Computed values

[DFT-HSE06] ScGaZnO4 [R3m]: theoretical smallest direct gap = 4.206 eV
[DFT (LDA)] monoclinic SnAg2BaS2Se2 [C2, no. 5], +1% biaxial strain in the (001) plane: theoretical smallest direct gap = 0.814 eV
[DFT-HSE06] tetragonal Zn2Hg2CdSe5 [I-4m2, no. 119]: theoretical smallest direct gap = 0.954 eV
[HSE12s] monoclinic Zn4SrS5 [C2/m, no. 12]: theoretical smallest direct gap = 2.303 eV
[HSE06+D3(BJ)] CdBiSbF8 [Cm], on the lattice of MgBiSbF8: theoretical smallest direct gap = 5.805 eV
[DFT (LDA)] tetragonal AlZn2AgTe4 [I-42m, no. 121]: theoretical smallest direct gap = 0.901 eV
[TASK] tetragonal Ga5As4Sb [I-4m2, no. 119], on the lattice of Al5As4Sb: theoretical smallest direct gap = 1.006 eV
[HISS] RuPtO4 [Cmmm], -2.4% biaxial strain in the (001) plane (remark: doubtful: the run may have ended in a false, metastable or unconverged electronic or spin state): theoretical smallest direct gap = 0.841 eV
[DD-RSH-CAM] tetragonal InK2H5 [P4/mmm, no. 123]: theoretical smallest direct gap = 3.849 eV
[LAK] orthorhombic Zn3MgO4 [Amm2, no. 38]: theoretical smallest direct gap = 1.931 eV; vs observed: Mg0.25Zn0.75O (alloy, wurtzite, P63mc): band gap 3.8 eV (film, 300 K, optical absorption)
[DFT-HSE06] monoclinic Al2CdTe2Se2 [C2, no. 5]: theoretical smallest direct gap = 2.440 eV
[PBEsol+D3(BJ)] rhombohedral KTlF2 [R-3m, no. 166]: theoretical smallest direct gap = 3.453 eV
[DFT-PBEsol] monoclinic Cu2RbCs3P2 [Pm, no. 6], -2.4% biaxial strain in the (100) plane: theoretical smallest direct gap = 0.892 eV
[DFT-HSE06] cubic Zn3SrO4 [Pm-3m, no. 221]: theoretical smallest direct gap = 1.650 eV
[DFT-HSE06] monoclinic Ba4SiGeO4Se4 [Pm, no. 6]: theoretical smallest direct gap = 3.143 eV
[WC] rhombohedral TlRbSe [R3m, no. 160]: theoretical smallest direct gap = 1.717 eV